Task: estimate the SCAN result for Na$_2$Rh (No. 225) (at a pressure of 2 GPa).
Answer: theoretical bandgap energy 0.00 eV

Experimentally, ZnO (P63mc) has a band gap of 3.2 eV (300 K).
Task: estimate the r2SCAN+D3(BJ)-ATM result for ZnO (No. 87).
Answer: theoretical bandgap energy 1.52 eV

Task: estimate the RS-DDH+SOC result for NaBiTe$_2$ (No. 160).
Answer: theoretical minimum direct energy gap 0.934 eV

Task: estimate the vdW-DF-cx result for YZrC$_2$ (No. 123).
Answer: volume 14.2 Å^3/atom

Q: What does DD-RSH-CAM give for cubic CaZrF$_6$ (+2.4% biaxial strain parallel to (001), zero out-of-plane strain)?
A: The theoretical minimum direct energy gap is 14.28 eV.

Task: estimate the HSE06 hybrid DFT result for Cs$_2$KMoBrF$_5$ (No. 107) (ε$_{biax}$ = -1.5% in the (001) plane).
Answer: volume 24.5 Å^3/atom

Task: estimate the GW (G0W0@r2SCAN) result for TiRuTe (F-43m) (on the lattice of TiFeTe).
Answer: theoretical bandgap energy 1.29 eV

Q: What does r2SCAN+rVV10 give for HfTi$_4$S$_{10}$ (No. 12) (ε$_{biax}$ = +1.6% in the (001) plane)?
A: The volume is 20.4 Å^3/atom.

Q: What does DFT-LDA give for PtTiNb$_2$S$_8$ (No. 156)?
A: The volume is 17.7 Å^3/atom.

Q: What does PET-OMat-S (machine-learned potential) give for Ba$_2$Pt$_2$RhAuB$_4$ (No. 21) (remark: without LO-TO splitting)?
A: The ω$_{max}$(Γ) is 637 cm^-1.

Task: estimate the HSE06 hybrid DFT result for CaNi$_4$O$_8$ (No. 166) (uniaxially strained by -1.5% along [0001]).
Answer: highest spin magnetic moment among all atomic sites 1.733 Bohr magnetons, E$_{strain}$ 1.116 meV/atom and uniaxial stress (tension positive) -2.013 GPa

Q: What does DFT (PBEsol) give for EuIrGe$_2$ (No. 166) (remark: doubtful: differences from other cells or methods may come from unequal k-meshes, smearings or other settings)?
A: The frequency of the lowest Γ-point optical mode (negative values denote imaginary frequencies) is 92.94 cm^-1.

Task: estimate the MACE-MPA-0 (machine-learned potential) result for Zr3TiO8 (P-43m).
Answer: volume 11.3 Å^3/atom

Experimentally, Ga2AlN3 (alloy, P63mc) has a band gap of 4.09 eV (film, photoluminescence peak).
Task: estimate the r2SCAN meta-GGA result for Ga$_2$AlN$_3$ (No. 119) (ε$_{biax}$ = -2.25% in the (110) plane).
Answer: theoretical minimum direct energy gap 2.981 eV

Q: What does DFT-LDA give for ZrTi$_2$Se$_6$ (No. 164) (uniaxially strained by -2.4% along [1-100])?
A: The theoretical bandgap energy is 0.00 eV.

Task: estimate the r2SCAN meta-GGA result for Ga$_3$PAsSb (No. 156).
Answer: density 5.068 g/cm3, mean NN distance 2.439 angstrom, unit cell dimension a 4.068 angstrom, unit-cell parameter c 9.987 angstrom and mean distance between the gallium site and the 4 closest atoms 2.495 angstrom

Q: What does GW (G0W0@r2SCAN) give for beta-SeO2 (Pmc21) (-1.6% biaxial strain in the (001) plane)?
A: The theoretical minimum direct energy gap is 5.912 eV.

Q: What does PET-OMAD-S+D3(BJ) (machine-learned potential) give for Zn2Mg3Te5 (I-4m2)?
A: The formation energy per atom is -0.56 eV atom⁻¹.

Task: estimate the DFT (PBEsol) result for In4LaY (F-43m).
Answer: resistivity ρ at 300 K 49.4 uOhm cm

Q: What does HSE06 hybrid DFT give for HfTaW4 (Cmmm) (on the lattice of TiTaW4)?
A: The theoretical bandgap energy is 0.00 eV.

Task: estimate the revM11 result for Mg$_3$Sb$_2$O$_8$ (No. 166).
Answer: theoretical bandgap energy 9.10 eV

Task: estimate the HSE12s result for Ba2Au4ZnGaIn2 (C222) (-1% biaxial strain in the (001) plane).
Answer: volume 25.0 Å^3/atom

Task: estimate the AM05 result for CsSn$_4$Bi$_3$ (No. 123).
Answer: density of states N(E) averaged over approximately E$_F$ ± 0.2 eV 0.434 states/eV per atom, C11 57.72 GPa, C12 16.65 GPa, C13 27.95 GPa, C33 26.60 GPa and C44 0.70 GPa

Q: What does HSE06 hybrid DFT give for chalcopyrite CuBSe$_2$ (uniaxially strained by -1.5% along [001])?
A: The theoretical minimum direct energy gap is 2.311 eV, the E$_{strain}$ is 1.009 meV/atom and the uniaxial stress (tension positive) is -1.194 GPa.